DFT results

formula & space group & case & measured & theory & result \\
\hline
fcc Li & - & - & Li (Im-3m): plasma energy = 6.4 eV (by fitting optical data) & GGA-PBE & density of states N(E) averaged over approximately E$_F$ ± 0.2 eV 0.496 states/eV per atom; average v$_F$ 7.968 10⁵ m/s; Drude plasma energy ħω_p averaged over directions 6.650 eV; ρ$_{0λ}$ averaged over transport directions 9.380 10⁻¹⁶ Ω m² \\
orthorhombic OsB$_2$ & Pmmn, no. 59 & under 12 GPa pressure & - & GGA-PBEsol & density of states N(E) averaged over approximately E$_F$ ± 0.2 eV 0.201 states/eV per atom \\